DFT results

[GGA-PBEsol] NaCl-type zirconium monosulfide: volume = 17.2 Å³ per atom [expt.: ZrS (P4/nmm): volume 19.88 Å³/atom (diffraction)]
[HSE06] Co2AgSn4 in R-3m: lowest optical phonon at the zone centre (negative if imaginary) = 74.38 cm⁻¹
[SevenNet-l3i5 (machine-learned potential)] K3NbO4 in I-42m: bulk modulus = 36 GPa
[HISS+SOC] IFCl2 in P-1: calculated smallest direct gap = 3.575 eV, hole mass (harmonic mean over directions) = 3.851 m_e
[GGA-PBEsol] lanthanum ruthenium vanadium silicide (LaRuVSi2) in I-4m2: lowest optical phonon at the zone centre (negative if imaginary) = 110.6 cm⁻¹
[r²SCAN] NaScSn2O6 in P4/mmm: formation energy = -2.04 eV per atom
[GGA-PBEsol] manganese iron arsenide (Mn2FeAs) in F-43m: net magnetic moment = 0.75 μB per atom
[r²SCAN] SrB2S4 in R-3: hole mass (harmonic mean over directions) = 1.938 m_e